Compound  Symmetry  Case  experiment  Method  Remark  Result
Hf2InN2  P2/m  -  -  HSE06+D3(BJ)  -  formation energy -1.15 eV/atom
Fe3CoSn8  P422  -  -  DFT-r2SCAN  -  DOS near E_F (about ±0.4 eV) 0.561 states/eV per atom; spin polarization near E_F -7.25 %; maximum spin magnetic moment on a single atom 2.765 μB
Y4Ag3AuTe2  Imm2  -  -  DFT-r2SCAN  -  DOS near E_F (about ±0.4 eV) 0.813 states/eV per atom; VRH shear modulus G 6.39 GPa; E_Hill 18.55 GPa; largest normal-mode wavenumber at the simulation cell's Brillouin-zone center 220.1 1/cm; mixing energy relative to Y2Ag2Te and Y2Au2Te in the P-6m2 structure -3.478 meV/atom; Hill-averaged Poisson ratio 0.452
MnGaGe  P4/nmm  -  saturation moment per atom = 0.5533 μB (4.2 K, saturation magnetization)  GAM  -  magnetic moment per atom 1.05 μB per atom
MnReAl10  Imm2  -  -  DFT-PBEsol  -  VRH shear modulus G 70.21 GPa; E_Hill 178.3 GPa; largest normal-mode wavenumber at the simulation cell's Brillouin-zone center 438.6 1/cm; mixing energy relative to MnAl5 and ReAl5 in the P-62m structure 3.850 meV/atom; Hill-averaged Poisson ratio 0.270; polycrystalline longitudinal elastic wave velocity v_l 6.751 km s⁻¹
Ba2CuO3  Immm  (001) plane strained biaxially by +1.5%  -  DFT-PBEsol  -  lowest Γ-point phonon frequency excluding acoustic modes (imaginary reported as negative) 86.19 1/cm
SiTeH2  Cm  -  -  r2SCAN+rVV10  doubtful: it relaxed to a cell whose proportions differ from the given one's by over 8%; without LO-TO splitting  top zone-centre optical mode 4359 1/cm
Ba2SnPb3O6  P1  -  -  DFT (LDA)  doubtful: it includes the strain energy of another functional's geometry  mixing energy relative to BaSn2O3 and BaPb2O3 in the C2/c structure -2.947 meV/atom
In2Ga2P3As  Cmm2  -  -  DFT-PBEsol  without LO-TO splitting  top zone-centre optical mode 332 1/cm
Ra2LaPO6  Fm-3m  -  -  DFT-r2SCAN  -  formation energy -2.88 eV/atom
YScCu2Ge2  P3m1  -  -  BEEF-vdW  -  formation energy -0.64 eV/atom
K2CuI  Cmcm  -  -  DFT-PBEsol  without LO-TO splitting  top zone-centre optical mode 227 1/cm